First-principles data

BaCd2CuO4 (space group Amm2) / PBEsol+DMFT / largest screened d-shell local moment in the paramagnetic phase: 0.839 μ_B / largest instantaneous d-electron local moment: 0.940 μ_B
CN$_3$Ta$_2$W$_2$ (space group Pmm2) / GGA-PBEsol (remark: without LO-TO splitting) / top zone-centre optical mode: 684 cm-1
Ga3AlN3As (space group Pm), -2.4% biaxial strain in the (001) plane / GGA-PBEsol (remark: without LO-TO splitting) / top zone-centre optical mode: 656 cm-1
L12 Co$_3$Ti / GGA-PBEsol / lowest optical-branch frequency at the BZ center (negative for an imaginary mode): 200.0 cm-1
BiGaMg (space group F$\bar{4}$3m) / PET-OMat-S (machine-learned potential) / mean atomic volume: 27.5 Å³/atom
AgGaS$_4$Zn$_2$ (space group I$\bar{4}$2m) / GGA-PBEsol / bulk modulus B: 76 GPa
cubic rhenium trioxide (space group Pm$\bar{3}$m), at 3 GPa / PET-OMAD-S (machine-learned potential) / mean atomic volume: 13.0 Å³/atom; vs experimental value: ReO3 (Pm-3m) at ambient pressure: volume = 13.02 Å³/atom (diffraction)
W5Mo3 (space group Im-3m) / GGA-PBEsol (remark: doubtful) / mean density of states in a window of roughly ±0.2 eV centred on E$_F$: 0.497 states/eV per atom
PtAl7 (space group Fm-3m) / DFT-LDA (remark: doubtful) / mean density of states in a window of roughly ±0.2 eV centred on E$_F$: 0.418 states/eV per atom
CdGaInSe$_2$Te$_2$ (space group C2), +2.4% uniaxial strain along [001], other dimensions held / r2SCAN meta-GGA / mean nearest-neighbour distance: 2.559 Å / shortest In–neighbor distance in the first coordination shell: 2.637 Å / maximum first-shell In–neighbour separation r$_{max}$: 2.812 Å
silver, +0.8% uniaxial strain along [111] / AM05 / in-plane ρ$_0$ × λ (⊥ c): 8.392 10⁻¹⁶ Ω m² / c-axis resistivity–mean free path product: 8.451 10⁻¹⁶ Ω m² / energy relative to the unstrained structure: 0.391 meV per atom / uniaxial stress σ (positive in tension): 1.186 GPa
AgInSr (space group Imm2), -2.25% biaxial strain in the (001) plane / GGA-PBEsol / mean density of states in a window of roughly ±0.2 eV centred on E$_F$: 0.619 states/eV per atom / energy relative to the unstrained structure: 6.135 meV per atom / direction-averaged in-plane stress σ$_{ip}$ (positive for tension): -1.531 GPa
C$_3$CaMg (space group Pmn2$_1$) / r²SCAN0 / calculated min. direct gap: 3.404 eV
InMgRh$_2$ (space group P4/mmm) / PET-OMat-S (machine-learned potential) / formation enthalpy: -0.49 eV per atom
Al$_3$CuFe$_2$ (space group P4/mmm), -0.75% uniaxial strain along [110] / r2SCAN meta-GGA / mean density of states in a window of roughly ±0.2 eV centred on E$_F$: 0.668 states/eV per atom / maximum site-projected spin moment: 0.051 μ_B / energy relative to the unstrained structure: 0.704 meV per atom / uniaxial stress σ (positive in tension): -2.363 GPa
Al2Ga2SbAs3 (space group Pmm2), +1.5% biaxial strain in the (001) plane / DFT-LDA / lowest optical-branch frequency at the BZ center (negative for an imaginary mode): 52.74 cm-1